{"formula": "YNi", "sg": "P63/mmc", "xc": "HSE06", "calculated band gap [eV]": 0.00}
{"formula": "V2B3", "sg": "Cmcm", "xc": "r2SCAN", "density of states within about 0.4 eV of the Fermi level [states/eV per atom]": 0.378}
{"formula": "AlAs", "sg": "No. 136", "xc": "LDA", "volume [Å³ per atom]": 23.8, "expt.": "AlAs (F-43m): volume = 22.67 Å³/atom (diffraction)"}
{"formula": "KGdS2", "sg": "R-3m", "xc": "TPSSh", "magnetic moment [μB per atom]": 1.75}
{"formula": "Ta4ReWCr2", "sg": "No. 25", "xc": "r2SCAN", "calculated band gap [eV]": 0.00}
{"formula": "Mg2Ag2AsP", "sg": "No. 99", "case": "1 + 1 superlattice", "xc": "HSE06", "formation energy [eV per atom]": -0.35}